With PET-OMat-S (machine-learned potential), we obtain for Ni2CuMg3 (P-3m1) a volume per atom of 14.5 Å³ per atom.

Calculations on Cu3In (Pm-3m) with r2SCAN+rVV10 yield a volume per atom of 13.7 Å³ per atom.

With PET-OMat-S (machine-learned potential), we obtain for Rb2PdHg2Cl8 (C2/m) a volume per atom of 31.6 Å³ per atom. Measurements on Rb2PdHg2Cl8 (C2/m) find a volume of 27.85 Å³/atom (diffraction).

With DFT (PBEsol), we obtain for LiZrPtGa (F-43m) a volume per atom of 15.4 Å³ per atom.